At the PBE linear response, mean field level, Fe$_7$Ni in Im$\bar{3}$m, no. 229 (transition: Curie) shows a T$_C$^MFA (linear response) of 1282 K.

According to DFT-PBEsol, Th3Co in Cmcm has an atomic volume of 25.2 Å³ per atom.

At the HSEsol level, Li$_2$CdGeSe$_4$ in Pmn2$_1$, no. 31 shows a calculated minimum direct band gap of 2.47 eV, a mass per unit volume of 4.45 g cm⁻³ and a decomposition energy ΔE$_d$ (compound minus competing phases) of -23 meV/atom. As measured, Li2CdGeSe4 (Pna21) has a band gap of 2.5 eV (powder, diffuse reflectance). As measured, Li2CdGeSe4 (orthorhombic) has a density of 4.357 g/cm³ (calculated from X-ray cell).

At the DFT-r2SCAN level, beryllium aluminate in Pnma, no. 62 shows a mass per unit volume of 3.71 g cm⁻³, a decomposition energy ΔE$_d$ (compound minus competing phases) of -16 meV/atom and a cohesive energy per atom of 6.42 eV per atom. In experiments on it, the density is 3.75 g/cm³ (chrysoberyl, natural mineral, spread 0.10).